Computed values

When the Ni-Pd compound NiPd in P-3m1 (uniaxial [1-100] strain of -1.5%) is calculated with PBE, the length of lattice vector a is 2.668 angstrom, the unit-cell parameter c is 8.550 angstrom, the ρ_calc is 10.29 g/cm3, the ⟨d_NN⟩ is 2.535 angstrom, the distance from palladium to the closest atom in its first coordination shell is 2.636 angstrom and the distance from palladium to the furthest atom in its first coordination sphere is 2.864 angstrom.
We ran PBE on ZnMn2O4 in Imma (-0.5% biaxial strain in the (001) plane) and found that its length of lattice vector a is 5.836 angstrom, its length of lattice vector b is 5.943 angstrom, its unit-cell parameter c is 8.762 angstrom, its ρ_calc is 5.229 g/cm3, its ⟨d_NN⟩ is 1.958 angstrom and its distance from oxygen to the closest atom in its first coordination shell is 1.918 angstrom. Experiment gives unstrained ZnMn2O4 (hetaerolite, I41/amd) a density of 5.252 g/cm³ (X-ray density).
We ran PBEsol on SnGe₂O₆ in C222 and found that its length of lattice vector a is 5.493 angstrom, its length of lattice vector b is 9.794 angstrom, its unit-cell parameter c is 6.126 angstrom, its ρ_calc is 3.628 g/cm3 and its ⟨d_NN⟩ is 1.759 angstrom.
When Bi₂MnSe₂Te₂ in R3m is calculated with rev-vdW-DF2, the length of lattice vector a is 4.195 angstrom, the unit-cell parameter c is 39.58 angstrom, the ρ_calc is 7.318 g/cm3, the ⟨d_NN⟩ is 2.887 angstrom, the distance from tellurium to the closest atom in its first coordination shell is 2.916 angstrom and the distance from tellurium to the furthest atom in its first coordination sphere is 3.249 angstrom.
We ran PBEsol on ordered Ge₀.₅Si₅.₅C in R3m and found that its length of lattice vector a is 3.631 angstrom, its unit-cell parameter c is 63.54 angstrom, its ρ_calc is 2.784 g/cm3, its ⟨d_NN⟩ is 2.162 angstrom, its distance from germanium to the closest atom in its first coordination shell is 2.305 angstrom and its distance from germanium to the furthest atom in its first coordination sphere is 2.376 angstrom.
When ordered SnS₁.₅Te₀.₅ in R-3m (uniaxial [11-20] strain of -2%) is calculated with PBEsol, the length of lattice vector a is 7.733 angstrom, the unit-cell parameter c is 17.81 angstrom, the ρ_calc is 5.050 g/cm3, the ⟨d_NN⟩ is 2.632 angstrom, the distance from sulfur to the closest atom in its first coordination shell is 2.577 angstrom and the distance from sulfur to the furthest atom in its first coordination sphere is 2.614 angstrom.
We ran PBEsol on CdCuZnTe₃ (cadmium copper zinc telluride) in Imm2 and found that its length of lattice vector a is 4.276 angstrom, its length of lattice vector b is 4.308 angstrom, its unit-cell parameter c is 18.58 angstrom, its ρ_calc is 6.056 g/cm3, its ⟨d_NN⟩ is 2.607 angstrom and its distance from cadmium to the closest atom in its first coordination shell is 2.784 angstrom.
We ran PBEsol on ordered NiP₀.₅As₀.₅ in C2/m (at 6 GPa) and found that its length of lattice vector a is 11.38 angstrom, its length of lattice vector b is 3.460 angstrom, its unit-cell parameter c is 5.988 angstrom, its ρ_calc is 7.354 g/cm3, its ⟨d_NN⟩ is 2.274 angstrom and its distance from nickel to the closest atom in its first coordination shell is 2.230 angstrom.
We ran PBE on wurtzite MgTe (-0.75% isotropic strain within the (0001) plane) and found that its length of lattice vector a is 4.572 angstrom, its unit-cell parameter c is 7.547 angstrom, its ρ_calc is 3.693 g/cm3, its ⟨d_NN⟩ is 2.806 angstrom, its distance from tellurium to the closest atom in its first coordination shell is 2.806 angstrom and its distance from tellurium to the furthest atom in its first coordination sphere is 2.820 angstrom. In experiments on unstrained MgTe (P63mc), a = 4.54, c = 7.395 Å. In experiments on unstrained MgTe (wurtzite, P63mc), the density is 3.85 g/cm³.
We ran PBE+D3(BJ) on ordered W₀.₅Mo₀.₅Se₂ in C2/m (uniaxial [010] strain of -4.5%) and found that its length of lattice vector a is 26.32 angstrom, its length of lattice vector b is 3.133 angstrom, its unit-cell parameter c is 5.726 angstrom, its ρ_calc is 8.586 g/cm3, its ⟨d_NN⟩ is 2.511 angstrom and its distance from selenium to the closest atom in its first coordination shell is 2.508 angstrom.
We ran PBE+U on Rb₂CrW₃O₁₂ (rubidium chromium tungsten oxide) in C2/m and found that its length of lattice vector a is 12.45 angstrom, its length of lattice vector b is 7.357 angstrom, its unit-cell parameter c is 7.260 angstrom and its lattice angle β of the conventional cell is 124.1 °.
When Ba₂TiSnO₆ (barium titanium tin oxide) in P4/mmm (+3% isotropic strain within the (001) plane) is calculated with PBEsol, the length of lattice vector a is 4.189 angstrom, the unit-cell parameter c is 7.953 angstrom, the ρ_calc is 6.391 g/cm3, the ⟨d_NN⟩ is 2.187 angstrom, the distance from titanium to the closest atom in its first coordination shell is 1.913 angstrom and the distance from titanium to the furthest atom in its first coordination sphere is 2.095 angstrom.
We ran PBE+D3(BJ) on AgAuI2 in P3m1 and found that its length of lattice vector a is 4.370 angstrom, its unit-cell parameter c is 14.68 angstrom, its ρ_calc is 7.641 g/cm3 and its ⟨d_NN⟩ is 2.861 angstrom.
When SnSSe in P-3m1 (+1% isotropic strain within the (0001) plane) is calculated with PBE+D3(BJ), the length of lattice vector a is 3.792 angstrom, the unit-cell parameter c is 11.69 angstrom, the ρ_calc is 5.243 g/cm3, the ⟨d_NN⟩ is 2.652 angstrom, the distance from sulfur to the closest atom in its first coordination shell is 2.622 angstrom and the distance from sulfur to the furthest atom in its first coordination sphere is 2.622 angstrom. When unstrained SnSSe (CdI2 type (C6), P-3m1) is measured, a = 3.716 Å.
We ran PBEsol on ordered AlP₀.₂₅Sb₀.₇₅ in Pmm2 and found that its length of lattice vector a is 4.234 angstrom, its length of lattice vector b is 8.491 angstrom, its unit-cell parameter c is 5.968 angstrom, its ρ_calc is 3.902 g/cm3, its ⟨d_NN⟩ is 2.526 angstrom and its distance from antimony to the closest atom in its first coordination shell is 2.639 angstrom.
We ran PBE on ordered SnGe₀.₅Si₁.₅N₄ in Pm (-2% isotropic strain within the (010) plane) and found that its length of lattice vector a is 7.912 angstrom, its length of lattice vector b is 3.140 angstrom, its unit-cell parameter c is 7.916 angstrom, its ρ_calc is 4.844 g/cm3, its ⟨d_NN⟩ is 1.788 angstrom and its distance from nitrogen to the closest atom in its first coordination shell is 1.708 angstrom.